Within HSE06, GeSiO4 [#9] is found to have a calculated smallest direct gap of 6.110 eV. InN (indium mononitride) was studied in SCAN (remark: doubtful: the gap is so narrow that the bands may be crossed or inverted), where its calculated smallest direct gap equals 0.120 eV. In experiments on it, the band gap is 0.7 eV (wurtzite, 298 K, approximate). Within PBE+D3(BJ), TiSn3S4Se4 [P3m1] (-2% uniaxial strain along [0001]) is found to have a lattice constant a of 3.688 Å, a lattice constant c of 23.14 Å, a density of 5.169 g/cm³, a mean distance to the nearest neighbour of 2.599 Å, a shortest distance from Sn to its first shell of neighbours of 2.581 Å and a longest distance from Sn to its first shell of neighbours of 2.687 Å. spinel Sc2MnS4 was studied in PBE, where its lattice constant a equals 10.60 Å, its density equals 3.044 g/cm³, its mean distance to the nearest neighbour equals 2.458 Å, its shortest distance from Sc to its first shell of neighbours equals 2.589 Å and its longest distance from Sc to its first shell of neighbours equals 2.589 Å. As measured, it has a = 10.623 Å (spinel) and a density of 3.03 g/cm³ (spinel). Ta2O5 [Pbam] was studied in SevenNet-0 (machine-learned potential), where its energy relative to the C2/c structure equals 52.94 meV/atom. 6H-cadmium diiodide [#156] was studied in SevenNet-l3i5+D3(BJ) (machine-learned potential), where its energy relative to the R3m structure equals 0.00 meV/atom. Within PW91, SrAl2TiO6 [#155] (pressure: 2.5 GPa) is found to have a hole mass (harmonic mean over directions) of 1.363 m_e. Within PBEsol, ScGaAl2O6 [#155] (R32 configuration, 75% heteroatomic pairs) (remark: doubtful) is found to have a hole mass (harmonic mean over directions) of 4.667 m_e. SbAsF6 [#6] (+1.8% shear deformation between [100] and [010]) was studied in PBE+D3(BJ) (remark: doubtful), where its longest distance from F to its first shell of neighbours equals 2.008 Å. Within PET-MAD-S 1.6 (machine-learned potential), RuNiCu [I4mm] (+1.5% uniaxial strain along [100]) is found to have a volume of 12.0 Å³ per atom. Within PBEsol, MgCdZn2O4 [#156] is found to have a volume of 12.8 Å³ per atom. LaLuO3 (lanthanum lutetium oxide) [#156] (under biaxial strain of -2.4% in the (0001) plane, other dimensions fixed) was studied in GW (G0W0 from PBE) (remark: doubtful: the result may have an error that comes from the set-up or the analysis), where its calculated smallest direct gap equals 4.730 eV. When unstrained LaLuO3 (perovskite, Pnma) is measured, the optical gap is 5.6 eV. Hf2TiSiO8 [#119] was studied in PBE, where its mean electron mass equals 1.71 electron masses. CdZnSeTe [#119] was studied in MACE-MPA-0 (machine-learned potential), where its energy of formation equals -0.56 eV per atom. Within HSE06@PBE, MgZnO2 [#156] ((0001) in-plane biaxial strain of +2.4%) is found to have a calculated smallest direct gap of 3.418 eV. When MgZnO2 (alloy, P63mc) is measured, the band gap is 4.5 eV (film). L12 VRh3 was studied in PBEsol, where its energy of formation equals -0.40 eV per atom. TaZrTi2O8 [#35] was studied in SevenNet-0 (machine-learned potential), where its volume equals 11.8 Å³ per atom. Within MACE-MPA-0+D3(BJ) (machine-learned potential), Mg2Zn3O5 [#44] is found to have a volume of 12.0 Å³ per atom. Within r2SCAN, SnPb3TeSe3 [#8] is found to have a volume of 31.0 Å³ per atom. CaSn2ZnO4 [#99] (pressure: 2 GPa) was studied in r2SCAN+D3(BJ), where its lattice constant a equals 3.913 Å, its lattice constant c equals 7.491 Å, its density equals 5.889 g/cm³, its mean distance to the nearest neighbour equals 2.126 Å and its mean distance from the Ca site to its 4 nearest neighbours equals 2.258 Å. Within PBE, MnS (manganous sulfide) [#194] (+3.38% shear deformation between [1-100] and [0001]) is found to have a density of states at the Fermi level of 0.026 states/eV per atom, a largest spin moment on one atom of 3.877 μB, an energy relative to the unstrained cell of 1.875 meV/atom and a shear stress of 1.095 GPa. In experiments on unstrained MnS (α, Fm-3m), the ordered moment is 5 μB (for Mn, 4.2 K). HfSi (hafnium monosilicide) [#63] was studied in PBE, where its volume equals 20.1 Å³ per atom. As measured, HfSi (Pnma) has a volume of 16.97 Å³/atom (diffraction). AuCu5I6 [#156] was studied in GFN1-xTB (tight binding), where its volume equals 30.6 Å³ per atom. Within PET-MAD-S 1.6 (machine-learned potential), CuInSSe [R3m] (+0.5% uniaxial strain along [11-20]) is found to have a volume of 22.7 Å³ per atom. Within SevenNet-l3i5 (machine-learned potential), SnSiGe2 [#6] is found to have a volume of 25.2 Å³ per atom. AlB2P3 [#156] (under uniaxial strain of -0.5% in the [0001] direction) was studied in PBE, where its energy relative to the unstrained cell equals 0.351 meV/atom and its uniaxial stress, positive in tension equals -1.498 GPa. BaSrMg4P4 [#164] was studied in PBE, where its density equals 3.037 g/cm³, its mean distance to the nearest neighbour equals 2.745 Å, its lattice constant a equals 4.349 Å, its lattice constant c equals 14.89 Å and its mean distance from the P site to its 4 nearest neighbours equals 2.630 Å. Within PBE, K2PdF4 (potassium tetrafluoropalladate(II)) [#139] ((001) in-plane biaxial strain of -3%) is found to have a volume of 17.3 Å³ per atom. Within PBE, delafossite AgCrO2 [R-3m] (remark: not the ground state) is found to have a net moment of 0.75 μB per atom. γ-CuBr [F-43m] was studied in GFN1-xTB (tight binding), where its volume equals 24.5 Å³ per atom. In the lab, it shows a volume of 23.03 Å³/atom (diffraction). wurtzite boron nitride was studied in PBEsol, where its energy of formation equals -1.37 eV per atom. Measurements on it find a formation enthalpy of -263.2 kJ/mol, or -1.364 eV/atom (powder, 298.15 K, fluorine bomb calorimetry). Within PBE+D3(BJ), an atomically thin sheet of BiSbTe3 (in-plane strain: -3%, biaxial) is found to have a hole mass (harmonic mean over directions) of 0.226 m_e.